1. MgZn2S2Te (space group No. 44), (010) surface plane, thickness t = 10.2 Å: HSE12 (remark: doubtful: it includes the strain energy of another functional's geometry) surface energy 0.41 J/m²
2. CoNi2Sn4 (space group No. 166), Zn incorporated on the Ni sublattice (Zn_Ni), substitution level 1/8: DFT-PBEsol substitution energy 0.68 eV
3. In7AlP4As4 (space group Cmm2), neutral P vacancy (next to 4 In), 32-atom cell: DFT-r2SCAN calculated widest gap near the Fermi level 0.257 eV, calculated gap between filled and empty levels 0.000 eV
4. scheelite-type YVO4 (space group I41/a): DFT-PBEsol bulk modulus 154 GPa [measured: bulk modulus 138 GPa (powder, high-pressure XRD)]
5. ordered In0.5Ga0.5As (space group No. 26): DFT-HSE06 lattice constant a 4.150 Å, lattice constant b 7.215 Å, lattice constant c 6.840 Å, density 5.423 g/cm³, mean distance to the nearest neighbour 2.506 Å, shortest distance between two atoms 2.459 Å
6. gadolinium orthogallate (space group No. 12): DFT-PBEsol volume 12.7 Å³ per atom
7. Ba4Sr4Ca5 (space group No. 87), (100) surface plane, thickness t = 14.8 Å: DFT-HSE06 work function 2.38 eV
8. Zr2TiNbN4 (space group No. 187), (11-20) surface plane, thickness t = 4.6 Å: DFT-PBEsol surface energy 2.72 J/m²